Calculated properties

formula, space group, case, functional, average volume per atom [Å³ per atom], expt.
Li2AgAuSb4, P1, -, DFT (PBEsol), 23.0, -
ZnPd2Ag, "Fm-3m, no. 225", -, OFR2, 14.8, -
K5AgO2Te, "P4/mmm, no. 123", -, DFT (r2SCAN), 29.9, -
1T-SiTe2, P-3m1, -2.4% uniaxial strain along [1-100], rVV10, 28.6, -
Cr5B3, "I4/mcm, no. 140", -0.75% biaxial strain in the (001) plane, SCAN+rVV10, 8.8, unstrained Cr5B3 (I4/mcm): volume 9.91 Å³/atom (diffraction)
HfTiNbN3, "P3m1, no. 156", -, PET-OMat-S (machine-learned potential), 10.8, -
Pb2CoTeO6, "R-3, no. 148", +1.2% uniaxial strain along [0001], DFT (PBEsol), 12.8, unstrained Pb2CoTeO6 (Fm-3m): volume 12.82 Å³/atom (diffraction)
AsSb5, "Cm, no. 8", -, rev-vdW-DF2, 30.9, -
Be2Hf, "P6/mmm, no. 191", +2.25% uniaxial strain along [11-20], HSE12s, 13.2, -
cesium manganese triiodide, "Pm-3m, no. 221", -, hybrid DFT (HSE06), 40.1, CsMnI3 (P63/mmc): volume 40.42 Å³/atom (diffraction)
HgZn5S4Te2, R3, -, DFT (PBEsol), 22.9, -
Ca2ZrO4, "I4/mmm, no. 139", -, rigid-ion Morse (force field), 14.6, -
Ag3Cu3Sn2, "Pmmm, no. 47", -, hybrid DFT (HSE06), 16.9, -
HfV2C2, R-3m, -1.5% uniaxial strain along [11-20], PET-OMAD-S (machine-learned potential), 11.2, -
Co2Pt2Cu3, C2/m, -, DFT (r2SCAN), 12.8, -
Y9Al3SO2, "P-3m1, no. 164", +1.5% uniaxial strain along [0001], PET-OMat-S (machine-learned potential), 23.1, -